Simulation summary

scheelite-type MoBaO4 (space group I41/a, tetragonal) / GGA-PBE / formation energy: -2.58 eV/atom; vs experiment: formation enthalpy -370 kcal/mol (298 K)
ZnLu2O4 (space group Fd-3m, cubic) / r2SCAN meta-GGA / net magnetic moment: 0.00 μB/atom
PtTl2I6 (space group P4/mnc, tetragonal), compare: mixture / RPBE / volume in RPBE: 46.02 Å³ per atom / formation energy in RPBE: -0.394 eV per atom
AlNiCs3O5 (space group Cmcm, orthorhombic) / r²SCAN+U / density: 4.14 g/cm³ / energy above competing phases: 117 meV/atom
Ba2AgO2Cl (space group R-3m) / r²SCAN+rVV10 / calculated least direct gap: 3.10 eV
Au3Cs3As2 (space group R-3m, rhombohedral) / HSE06 hybrid DFT / calculated least direct gap: 1.92 eV
YRu2O6 (space group P-31m) / r2SCAN meta-GGA / largest atomic moment: 1.34 μB / magnetisation: 0.00 T / lead of parallel spins over the best other order: -13 meV per magnetic atom
V3Cs5F11 (space group C2/m, monoclinic) / r²SCAN+U / net magnetic moment: 0.00 μB/atom
FeNaCl4 (space group P212121, orthorhombic) / r²SCAN+rVV10 / formation energy: -1.49 eV/atom
NiAg5Cl12 (space group P-1, triclinic) / r²SCAN+U / volume: 24.3 Å³/atom
Rb2CoPdF6 (space group Fm-3m) / r²SCAN+U / volume: 14.9 Å³/atom
HgTi2N2Cl4 (space group P21/c) / r²SCAN+rVV10 / formation energy: -1.52 eV/atom
Fe2CuNaS4 (space group P21, monoclinic) / r2SCAN meta-GGA / volume: 20.1 Å³/atom
Cr6Re5C7 (space group P-6m2) / r2SCAN meta-GGA / shear modulus: 237 GPa / Young's modulus: 588 GPa
Co2TeS (space group Pmmn) / r²SCAN+rVV10 / density: 7.25 g/cm³ / cohesive energy: 4.07 eV/atom / states at Fermi level: 0.61 per eV per atom
FePO4 (space group C2221, orthorhombic) / r²SCAN+U / volume: 15.5 Å³/atom; vs experiment: FePO4 (P3121): volume 13.66 Å³/atom (293 K, diffraction)
Ti4C3S (space group P63/mmc, hexagonal) / r2SCAN meta-GGA / formation energy: -1.19 eV/atom
Ga6Zn7 (space group R-3, rhombohedral) / DFT-LDA / calculated band gap: 0.00 eV
PtPdTe2 (space group R3m, rhombohedral) / r²SCAN+rVV10 / formation energy: -0.32 eV/atom
YPt5 (space group P6/mmm) / r2SCAN meta-GGA / density: 16.33 g/cm³ / energy above competing phases: -36 meV/atom / cohesive energy: 6.16 eV/atom / states at Fermi level: 0.66 per eV per atom
orthorhombic FeLaO3, transition: Néel / r²SCAN+U fit to orders, mean field / mean-field Néel temperature by the fit to orders: 887 K
PaLi3Se4 (space group I-43m, cubic) / r²SCAN+rVV10 / net magnetic moment: 0.00 μB/atom
MgBe2Nb2S6 (space group Pm) / derived from the RPA on formation and cohesion (on PBEsol's orbitals) / formation energy per S atom by the RPA: -2.45 eV
Ba2SbAs (space group P31m) / HSE06 hybrid DFT / calculated band gap: 0.75 eV